DFT results

Mo3WSi8 (space group Immm, orthorhombic), (010) slab, slab thickness = 3.9 Å / PBEsol / computed band gap 0.00 eV
Hf2ZrSe6, Ta substituting for Hf in a sheet, 16.7% Ta / PBEsol / computed gap between filled and empty levels 0.000 eV
rock-salt HfC (space group Fm-3m), (001) surface, 18.6 Å film / PBE+SOC / work function 4.03 eV [experiment: HfC (Fm-3m): work function 4.63 eV]
cubic GaP, Se_P, sublattice concentration 1/16 / PBEsol / substitution energy 0.85 eV
CaLiAs (space group P-62m, hexagonal), (10-10) slab, slab thickness = 6.2 Å / r2SCAN / electron affinity 2.33 eV
Mg2Ag4SiGeTe8 (space group C2, monoclinic) / PBE (remark: doubtful: it includes the strain energy of another functional's geometry) / formation energy -0.26 eV/atom
γ′-TaCo3, (111) slab, slab thickness = 4.1 Å / PBE / work function 4.71 eV
HfTiC2 (space group R-3m) / LDA / density of states within about 0.4 eV of the Fermi level 0.158 states/eV per atom